HfSiTe (No. 130); r2SCAN+D4; ρ_calc: 7.77 g cm⁻³; formation energy ΔE_cp relative to the most competing phases: 16 meV/atom; Fermi-level density of states: 0.22 per eV per atom; vs lab value: HfSiTe (P4/nmm): density = 8.47 g/cm³ (calculated from lattice parameters)
C40 TaGe2; DFT (PBEsol); volume: 15.8 Å³ per atom; vs lab value: volume = 15.79 Å³/atom (diffraction)
NdTaO4 (No. 14); a learned potential, on slabs that it relaxed and DFT didn't; Wulff-averaged surface energy from slabs optimized by a machine learning interatomic potential without DFT relaxation: 1.02 J m-2; area fraction of the dominant facet family in the Wulff shape (MLIP-relaxed slabs, no DFT relaxation): 30 %; equilibrium morphology flatness from MLFF-optimised slabs without DFT re-optimisation: 1.08; equilibrium crystal shape (ECS) elongation from MLFF-relaxed slabs without DFT relaxation: 1.07; equilibrium morphology sphericity (slabs optimised by ML potential, not by DFT): 0.91
Sc3Bi2Se (No. 70); r2SCAN meta-GGA; ρ_calc: 7.05 g cm⁻³; formation energy ΔE_cp relative to the most competing phases: 47 meV/atom; atomization energy per atom: 4.33 eV atom⁻¹; Fermi-level density of states: 0.44 per eV per atom